Calculated properties

Calculations on ErPdAs in F-43m with r2SCAN yield a DOS near EF (about ±0.2 eV) of 2.320 states/eV per atom, an average Fermi velocity of 0.325 10⁵ m/s, a spin polarisation in the vicinity of the Fermi level of -97.34 % and a maximum site-projected spin moment of 2.871 Bohr magnetons.
With PBEsol, we obtain for Ni2SSe2 in R-3m (P = 3 GPa) a DOS near EF (about ±0.2 eV) of 0.593 states/eV per atom.
Calculations on W2VS5Te in P3m1 with r2SCAN yield a DOS near EF (about ±0.2 eV) of 0.166 states/eV per atom, a spin polarisation in the vicinity of the Fermi level of -61.89 % and a maximum site-projected spin moment of 0.936 Bohr magnetons.
Calculations on CdSn2Se2Te in Fmm2 (on the lattice of GeSn2Se2Te) with PBEsol yield a DOS near EF (about ±0.2 eV) of 0.227 states/eV per atom.
With MS1, we obtain for Sr2CuPd3P4 in P-4m2 (+3% biaxial strain parallel to (001), zero out-of-plane strain) (remark: doubtful) a DOS near EF (about ±0.2 eV) of 0.408 states/eV per atom.
With PBEsol, we obtain for Nb6MoRu in I4/mmm a DOS near EF (about ±0.2 eV) of 0.628 states/eV per atom.
Calculations on Co2NiPd in P21/m (on the lattice of Co2NiCu) with BEEF-vdW yield a DOS near EF (about ±0.2 eV) of 1.014 states/eV per atom, a spin polarisation in the vicinity of the Fermi level of -73.77 % and a maximum site-projected spin moment of 1.678 Bohr magnetons.
With WC, we obtain for La4O3 in I4/mmm a DOS near EF (about ±0.2 eV) of 0.716 states/eV per atom.
Calculations on PbLaN in P4/nmm with r2SCAN yield a DOS near EF (about ±0.2 eV) of 0.728 states/eV per atom.
Calculations on VMoSiC3 in P3m1 with HSE12s yield a DOS near EF (about ±0.2 eV) of 0.357 states/eV per atom.
Calculations on V2Se3 in R-3c with AM05 yield a DOS near EF (about ±0.2 eV) of 0.858 states/eV per atom.
With rSCAN, we obtain for L10 CoPt in P4/mmm (+3% biaxial strain in the (001) plane) a DOS near EF (about ±0.2 eV) of 0.896 states/eV per atom, an average Fermi velocity of 3.890 10⁵ m/s, a spin polarisation in the vicinity of the Fermi level of -69.09 %, a maximum site-projected spin moment of 2.183 Bohr magnetons, a strain energy per atom of 23.48 meV atom⁻¹ and a mean biaxial stress (tension positive) of 8.656 GPa. As measured, CoPt (P4/mmm) has an ordered moment of 1.7 μB (for Co, on a powder).